First-principles data

At the HSE06 hybrid DFT level, tetragonal Ga₂La₄O in I4/mmm, tetragonal shows a bulk elastic modulus of 60 GPa.
According to DFT (PBEsol), tetragonal AuZrGe₂ in P4/nmm, tetragonal has a bulk elastic modulus of 130 GPa.
According to DFT (PBEsol), Sc3In3SnGe2Al3 in P-1 has a bulk elastic modulus of 78 GPa.
At the rVV10 level, trigonal AlHgSI in P3m1, trigonal shows a bulk elastic modulus of 24 GPa.
According to DFT (PBEsol), trigonal Hf₆CO₂ in P3̄1m, trigonal has a bulk elastic modulus of 182 GPa.
At the DFT (PBEsol) level, Mg3IrAu2 in P4/mmm shows a bulk elastic modulus of 108 GPa.
According to DFT (PBEsol), tetragonal CuAl₂W in P4/mmm, tetragonal has a bulk elastic modulus of 165 GPa.
At the PET-OMAD-S (machine-learned potential) level, CoSi in C2/m shows a bulk elastic modulus of 192 GPa. As measured, CoSi (P213) has a bulk modulus of 207 GPa.
At the MACE-MPA-0 (machine-learned potential) level, ZnAl2TiO6 in R3 shows a bulk elastic modulus of 188 GPa.
According to PET-OMAD-S (machine-learned potential), K2Mg2AsP in P4mm (1 + 1 superlattice) has a bulk elastic modulus of 29 GPa.
According to MACE-MPA-0 (machine-learned potential), RhIn2 in I4/mcm has a bulk elastic modulus of 72 GPa.
According to DFT (PBEsol), tetragonal RuIrLa₄Ca₄ in I4/mmm, tetragonal has a bulk elastic modulus of 39 GPa.